HSE06 run on Pd2Fe3Co2 [Imm2] finished: calculated band gap = 0.00 eV
r²SCAN run on BaLaTi2N5 [P4/mmm], +1% uniaxial strain along [001] finished: calculated band gap = 0.00 eV
SCAN run on Y4AgZn [P4/mmm] finished: V/N = 26.8 Å³ per atom
r²SCAN run on Ti5Zn2 [C2/m] finished: Zn-site bond length averaged over the 12 nearest neighbours = 2.836 Å
r2SCAN+D3(BJ) run on ReSSe [P3m1] finished: ρ_calc = 8.566 g/cm3, mean NN distance = 2.440 Å, a-axis lattice constant = 3.301 Å, lattice constant c = 18.32 Å, Re-site bond length averaged over the 6 nearest neighbours = 2.451 Å
PBEsol+DMFT run on IrCo4 [C2/m], -1.6% axial strain in the [100] direction finished: maximum long-time d-shell magnetic moment in the paramagnetic phase = 0.606 μ_B, largest instantaneous d-shell moment m_inst = 1.579 μ_B, quasiparticle mass renormalization = 1.857
PET-OMat-S (machine-learned potential) run on TiMoTaC3 [C2/m] finished: formation energy = -0.53 eV atom⁻¹
PBEsol run on Mg2ZnCoF8 [P-1], [100]–[001] shear strain: +1.12% finished: total magnetic moment per atom = 0.25 μ_B/atom
r²SCAN run on LaY2RhPd2Al3 [Amm2], -3% uniaxial strain along [001] finished: a-axis lattice constant = 4.195 Å, lattice constant b = 12.32 Å, lattice constant c = 7.030 Å, ρ_calc = 6.518 g/cm3, mean NN distance = 2.752 Å, minimum first-shell distance around La = 2.953 Å
LDA run on HfSeTe [C2] finished: calculated band gap = 0.00 eV
PBEsol run on YAgS2 [C2/m] finished: static relative permittivity = 13.8
PBEsol run on C5RuSe5 [C2/c] finished: CBM effective mass = 3.08 m_e
HSE06 run on ordered Cs0.5K1.5S [Ibam] finished: ρ_calc = 2.353 g/cm3, mean NN distance = 3.236 Å, a-axis lattice constant = 7.628 Å, lattice constant b = 15.22 Å, lattice constant c = 7.640 Å
LDA run on Ni9GeSb2 [P4/mmm], -3% axial strain in the [001] direction finished: density of electronic states g(E) within roughly 0.4 eV on either side of the Fermi level = 0.681 states/eV per atom
MS2 run on SbGaBr6 [R-3] finished: calculated band gap = 1.54 eV
EAM (force field) run on CuMo8 [I4/mmm] finished: lowest zone-center optical phonon frequency (negative if imaginary) = 132.4 cm-1
PET-MAD-S 1.6 (machine-learned potential) run on Zn3HfRh8 [P3m1] (remark: without LO-TO splitting) finished: ω_max(Γ) = 334 cm-1
HSE12s run on ScZnAlSn [Pmmm] finished: calculated band gap = 0.00 eV
r2SCAN+D3(BJ) run on InNbF8 [Amm2] finished: optical transition energy (median) = 10.23 eV
AM05 run on MgSc2N [P63/mmc] (remark: doubtful: it includes the strain energy of another functional's geometry) finished: formation energy = -0.99 eV atom⁻¹
MEAM (force field) run on Mn5Fe2Ni7 [P4/mmm], +1.2% isotropic strain within the (001) plane finished: V/N = 11.8 Å³ per atom
PBEsol+DMFT run on Ba3Nb2TiO9 [P-3m1], under 20 GPa pressure finished: calculated band gap = 0.00 eV
B1WC run on YAlGeO5 [Pbam], +4.5% isotropic strain within the (010) plane finished: calculated band gap = 5.23 eV
r²SCAN run on vanadium(III) fluoride [Pm-3m], parallel spin alignment finished: V/N = 14.2 Å³ per atom; vs expt.: VF3 (R-3c): volume = 12.95 Å³/atom (diffraction)
HSE06 run on ordered Hf0.5Zr0.5Pt6In [I4/mmm], +4.5% biaxial strain in (110), no Poisson relaxation finished: calculated band gap = 0.00 eV
PBEsol run on Ga3BP4 [I-42m], ordered I-42m structure finished: directionally averaged hole effective mass (harmonic mean) = 0.251 m_e, total energy with respect to the P-4m2-ordered phase = -56.86 meV per atom
PET-OMAD-S (machine-learned potential) run on AgSbSeS [R3m] finished: formation energy = -0.18 eV atom⁻¹
MACE-MPA-0 (machine-learned potential) run on CoCu2AuIn2 [P-4m2] finished: lowest zone-center optical phonon frequency (negative if imaginary) = 61.98 cm-1
HSE06 run on Cd2NF [Fd-3m], keeping the Ca2NF lattice finished: calculated band gap = 0.00 eV; vs expt.: unstrained Cd2NF (alloy, Fm-3m): optical gap = 2.48 eV (298 K, UV-vis diffuse reflectance)
r2SCAN+D3(BJ) run on C14H18Br2N2Pd [P-1] finished: a-axis lattice constant = 7.536 Å, lattice constant b = 7.826 Å, lattice constant c = 7.871 Å, ρ_calc = 2.147 g/cm3, mean NN distance = 1.230 Å, minimum first-shell distance around C = 1.082 Å; vs expt.: a = 7.746, b = 7.879, c = 7.913 Å (single crystal, 100 K, single-crystal X-ray diffraction, on the paper's own axes)
HSE06 run on SnGe2S4Te2 [Cm], keeping the Ti2SnS4Te2 lattice finished: density of electronic states g(E) within roughly 0.2 eV on either side of the Fermi level = 0.171 states/eV per atom
PBEsol run on Rb3IrH6 [Fm-3m], under 3 GPa pressure finished: V/N = 14.5 Å³ per atom